Calculated properties

| crystal | symmetry | method | volume [Å³/atom] | experiment |
|---|---|---|---|---|
| L21 Co2TaAl | - | DFT (r2SCAN) | 13 | - |
| NbRhP2 | Pnma | DFT (r2SCAN) | 15 | - |
| C8H24N2O4S | P42/nmc | r2SCAN+rVV10 | 8 | - |
| Cu3Ga3Te4Se2 | Cc | r2SCAN+rVV10 | 25 | - |
| monopotassium phosphoramidate | P21/c | DFT (r2SCAN) | 12 | - |
| La3Hf2N6 | I4/mmm | DFT (r2SCAN) | 16 | - |
| La2Ag2As3 | C2/m | DFT (r2SCAN) | 24 | - |
| Mg4PdIn3 | P4/mmm | DFT (r2SCAN) | 21 | - |
| CaPdPtAl5 | Imm2 | DFT (r2SCAN) | 18 | - |
| FeRh4 | C2/m | DFT (r2SCAN) | 14 | - |
| Sr2SeBr2F | Ibam | r2SCAN+rVV10 | 27 | - |
| Sr2PdPt | Fm-3m | DFT (r2SCAN) | 25 | - |
| Nb2Fe3Pt4 | C2/m | DFT (r2SCAN) | 15 | - |
| K2Pa2Te5 | Cmce | r2SCAN+rVV10 | 34 | - |
| ZnGa2Bi2 | P4/mbm | DFT (r2SCAN) | 25 | - |
| K2TlPuF6 | P21/c | r2SCAN+U | 20 | - |
| Tl2RuCl4F2 | C2/m | r2SCAN+rVV10 | 22 | - |
| MnNiZn2 | I4/mmm | DFT (r2SCAN) | 13 | - |
| Pd2PtGa8 | C2/m | DFT (r2SCAN) | 16 | - |
| Ba2Ga7Si | P-4m2 | DFT (r2SCAN) | 22 | - |
| K3IBr2 | P-3m1 | r2SCAN+rVV10 | 38 | - |
| Rb2Ni(SO4)2·6H2O | P21/c | r2SCAN+U | 11 | volume = 10.93 Å³/atom (293 K, diffraction) |
| V2OF5 | P1 | r2SCAN+U | 13 | - |
| dimercury dichloride | I4/mmm | r2SCAN+rVV10 | 27 | volume = 27.35 Å³/atom (diffraction) |